{"compound": "TiPt₂S₃Se₃", "space_group": "P3m1", "method": "r2SCAN+D3(BJ)", "volume per atom [Å3/atom]": 20.3}
{"compound": "C₆H₃Cl₃", "space_group": "C2/c", "system": "-0.8% biaxial strain in the (001) plane", "method": "HSE06+D3", "volume per atom [Å3/atom]": 15.1}
{"compound": "SeBr3", "space_group": "Cm", "system": "at 2 GPa", "method": "PET-OMat-S+D3(BJ) (machine-learned potential)", "volume per atom [Å3/atom]": 27.6}
{"compound": "Np₃Tl", "space_group": "Pm3̄m", "lab value": "volume 26.16 Å³/atom (diffraction)", "method": "HISS", "volume per atom [Å3/atom]": 30.6}
{"compound": "ScAuAl", "space_group": "P-62c", "method": "HSE", "volume per atom [Å3/atom]": 18.5}
{"compound": "Cs₂TiBr₄I₂", "space_group": "Immm", "method": "BEEF-vdW", "volume per atom [Å3/atom]": 41.9}
{"compound": "TiMo3Se6Te2", "space_group": "Imm2", "system": "at 4 GPa", "method": "r2SCAN+D3(BJ)", "volume per atom [Å3/atom]": 20.4}
{"compound": "Be₂Pb₂SSe₃", "space_group": "P3m1", "method": "MACE-MPA-0 (machine-learned potential)", "volume per atom [Å3/atom]": 25.5}
{"compound": "CaSc2Pt3", "space_group": "P4/mmm", "system": "-1.5% uniaxial strain along [001]", "method": "GGA-PBEsol", "volume per atom [Å3/atom]": 18.3}
{"compound": "Ti₂Ag₅", "space_group": "R3̄m", "system": "at 12 GPa", "method": "GGA-PBEsol", "volume per atom [Å3/atom]": 15.3}
{"compound": "Ca₃PSb", "space_group": "Pmmn", "method": "PET-OMAD-S (machine-learned potential)", "volume per atom [Å3/atom]": 27.9}
{"compound": "Li4Ba2SrCaBi4", "space_group": "C2/m", "method": "HSE", "volume per atom [Å3/atom]": 30.2}
{"compound": "LiNbO3-type magnesium titanate", "system": "-2% biaxial strain in the (0001) plane", "lab value": "unstrained MgTiO3 (R-3): volume 10.25 Å³/atom (diffraction)", "method": "rigid-ion Morse (force field)", "volume per atom [Å3/atom]": 10.0}
{"compound": "La₄Ag₃Au", "space_group": "P4/mmm", "system": "at 4 GPa", "method": "r²SCAN", "volume per atom [Å3/atom]": 25.9}
{"compound": "Co₆HfTaTiSi₆", "space_group": "Fmm2", "system": "at 5 GPa", "method": "GGA-PBEsol", "volume per atom [Å3/atom]": 12.3}
{"compound": "sulfur", "space_group": "P4₂/mnm", "lab value": "S (Fddd): volume 26.15 Å³/atom (293 K, diffraction)", "method": "SCAN+rVV10", "remark": "doubtful: the k-mesh, or the interpolation on it, may be too coarse", "volume per atom [Å3/atom]": 22.9}
{"compound": "SrMnIrAs₂", "space_group": "F222", "method": "MACE-MPA-0 (machine-learned potential)", "volume per atom [Å3/atom]": 20.4}
{"compound": "C22H8S6", "space_group": "P-1", "system": "at 1 GPa", "lab value": "C22H8S6 (P-1) at ambient pressure: volume 12.17 Å³/atom (298 K, diffraction)", "method": "PBEsol+D3(BJ)", "volume per atom [Å3/atom]": 10.6}
{"compound": "MgCd₂Ni₂O₅", "space_group": "Cm", "method": "HISS", "volume per atom [Å3/atom]": 12.4}
{"compound": "Al₄As₃Sb", "space_group": "P4̄m2", "method": "GGA-PBEsol", "volume per atom [Å3/atom]": 24.4}
{"compound": "HfPtGe", "space_group": "Pnma", "system": "+1.5% biaxial strain in the (010) plane", "method": "HSE", "volume per atom [Å3/atom]": 17.0}
{"compound": "Zr4Cr3C2N5", "space_group": "R3m", "method": "SevenNet-0 (machine-learned potential)", "volume per atom [Å3/atom]": 10.8}
{"compound": "C10H8N2S", "space_group": "P-1", "system": "at 3 GPa", "lab value": "C10H8N2S (P-1) at ambient pressure: volume 10.49 Å³/atom (120 K, diffraction)", "method": "r2SCAN+D3(BJ)-ATM", "volume per atom [Å3/atom]": 8.7}
{"compound": "Au₈Sn₃", "space_group": "C2/m", "method": "SevenNet-0 (machine-learned potential)", "remark": "doubtful: it relaxed to a cell whose proportions differ from the given one's by over 8%", "volume per atom [Å3/atom]": 20.5}